Formula, Space group, System, experiment, Functional, Remark, Result
LaMn2Ge2C, "P4/mmm, tetragonal", -, -, MACE-MPA-0 (machine-learned potential), -, frequency of the lowest Γ-point optical mode (negative values denote imaginary frequencies) 53.65 cm⁻¹
Cu2Al3, "P-3m1, trigonal", -1.6% biaxial strain in the (0001) plane, -, DFT-PBE, without LO-TO splitting, maximum zone-center phonon frequency (no LO-TO splitting) 339 cm⁻¹
Zr3CN2, "P-3m1, trigonal", -, -, PET-OMAD-S (machine-learned potential), -, polycrystalline shear modulus in the Voigt-Reuss-Hill approximation 144.1 GPa; Hill-averaged Young's modulus 357.3 GPa; single-crystal elastic constant C11 412.4 GPa; single-crystal elastic constant C12 127.1 GPa; single-crystal elastic constant C13 150.5 GPa; single-crystal elastic constant C33 380.8 GPa
2H-SiC, "P63mc, hexagonal", -1.2% biaxial strain in the (10-10) plane, unstrained SiC (P63mc): volume 10.34 Å³/atom (diffraction), GFN1-xTB (tight binding), -, average volume per atom 11.1 Å^3/atom
Cu2TeSe, "P-6m2, hexagonal", -, -, DFT-PBE, -, average volume per atom 19.1 Å^3/atom
Pb6S5Se, P-3m1, -, -, PET-OMat-S (machine-learned potential), -, single-crystal elastic constant C44 40.32 GPa
TiMoRu2, "P4/mmm, tetragonal", -, -, MACE-MPA-0 (machine-learned potential), -, single-crystal elastic constant C44 107.7 GPa; Poisson's ratio (Hill) 0.322; longitudinal sound velocity vl (polycrystalline) 6.365 km/s; transverse acoustic velocity vT in polycrystalline form 3.259 km/s; Debye temperature from elastic constants 445.5 K
AlB3N4, Pmm2, at 2 GPa, -, GFN1-xTB (tight binding), -, average volume per atom 10.2 Å^3/atom